Computed values

We ran r2SCAN+DMFT at 600 K with a fixed double counting, paramagnetic on Nb2V10Au3Hg [Fmm2] (double counting: fixed, bands: r2scan, kelvin: 600) and found that its DMFT gap in the paramagnetic phase is 0.0 eV, its mass enhancement m*/m from DFT+DMFT is 1.48, its DMFT Sommerfeld coefficient Cel/T per formula unit is 111.4 mJ/(mol K²) and its max. local √⟨m_z²⟩ (DMFT) is 1.98 μB.
We ran r2SCAN+U on RbFe5Ti5F36 [P2/m, no. 10] (remark: the magnetic order is undecided) and found that its largest site-resolved magnetic moment is 4.08 μB, its Js is 0.08 T and its FM stabilisation energy against the most favourable competing order is -45.1 meV per magnetic atom.
We ran r²SCAN on Sr4SnRuO8 [P4/mmm, no. 123] and found that its ΔEf is -2.5 eV per atom.
When Cu5FeRh6O13 [P-6m2, no. 187] is calculated with r2SCAN+U, the energy gain ΔE of the spin-spiral (SS) state vs. the lowest collinear state is 21.3 meV per magnetic atom, the real-space periodicity of the spiral magnetic order is 5 Å, the angle away from parallel or antiparallel alignment for the spiral's nearest rotating spins is 60 degrees and the twist rate of the spin spiral is 766 ° per nm.
When CuZn2GaS4 [I-4, no. 82] is calculated with r²SCAN, the density ρ is 4.27 g/cc, the decomposition energy (negative if stable) is 5 meV/atom and the cohesive energy of the solid is 3.53 eV per atom.
We ran r²SCAN on Sr2MgZn2O5 [C2/m, no. 12] and found that its theoretical energy gap is 3.2 eV.
We ran r²SCAN on Sc2ZrFe3Ge3 [Pnma, no. 62] and found that its density ρ is 6.41 g/cc, its decomposition energy (negative if stable) is 9 meV/atom, its cohesive energy of the solid is 4.97 eV per atom and its DOS at EF is 0.49 per eV per atom.
When CsCuFe2Se4 [Pma2, no. 28] is calculated with r²SCAN, the shear modulus is 12 GPa and the modulus of elasticity is 31 GPa.
When Li7Mn20O40 [P1] is calculated with r2SCAN+U, the largest site-resolved magnetic moment is 3.25 μB, the Js is 0.00 T and the FM stabilisation energy against the most favourable competing order is -5 meV per magnetic atom.
We ran r2SCAN+rVV10 on RbNdTa2O6 [Pmma, no. 51] (remark: 4f moments left out) and found that its total magnetic moment per atom is 0.0 μB/atom.
When InGa3N4 [Pmn2_1, no. 31] is calculated with HSE, the theoretical minimum vertical gap between the valence and conduction bands is 2.35 eV. As measured, InGa3N4 (alloy, P63mc) has a band gap of 2.55 eV (film, 105 nm, 295 K, optical transmission).
When Au3Sb4 [P2/m, no. 10] (without spin polarization) is calculated with r2SCAN+rVV10, the ΔEf is 0.1 eV per atom.
We ran r²SCAN on Li2Pd5Te [I4/mmm, no. 139] and found that its V/N is 15 Å^3/atom.
When Tc4GeAs3 [R3] (no spin) is calculated with r²SCAN, the theoretical energy gap is 0.0 eV.
We ran r²SCAN on Cd3NiCr8S16 [Cc, no. 9] and found that its total magnetic moment per atom is 0.8 μB/atom.
We ran r2SCAN+rVV10 on LaMn2SnBi2 [P4/nmm, no. 129] and found that its V/N is 25 Å^3/atom.
We ran r²SCAN on SrZn2AsP [P2/m, no. 10] and found that its total magnetic moment per atom is 0.0 μB/atom.
We ran r²SCAN on the (110) surface of NdCoSi [I41md] and found that its specific surface energy is 1.3 J m-2.
When a (132)-oriented surface of ZrFe2Co6Al3 [Immm, no. 71] is calculated with r²SCAN, the electron work function is 4.5 eV.
We ran r²SCAN on HfCrP [Pnma, no. 62] and found that its shear modulus is 114 GPa and its modulus of elasticity is 276 GPa.
When TcCo3 [P63/mmc] is calculated with r²SCAN, the largest site-resolved magnetic moment is 1.49 μB, the Js is 0.00 T, the abs(P(EF)) is 0.00 % and the FM stabilisation energy against the most favourable competing order is -48 meV per magnetic atom.
When MnPdBe [P4/mmm, no. 123] is calculated with r²SCAN, the largest site-resolved magnetic moment is 3.72 μB, the Js is 0.00 T, the abs(P(EF)) is 0.00 % and the FM stabilisation energy against the most favourable competing order is -26 meV per magnetic atom.
We ran r2SCAN+rVV10 on Ag2MgO2 [P4_12_12, no. 92] and found that its total magnetic moment per atom is 0.0 μB/atom.
We ran r²SCAN on Ge2IrO6 [P-42_1m, no. 113] and found that its total magnetic moment per atom is 0.0 μB/atom.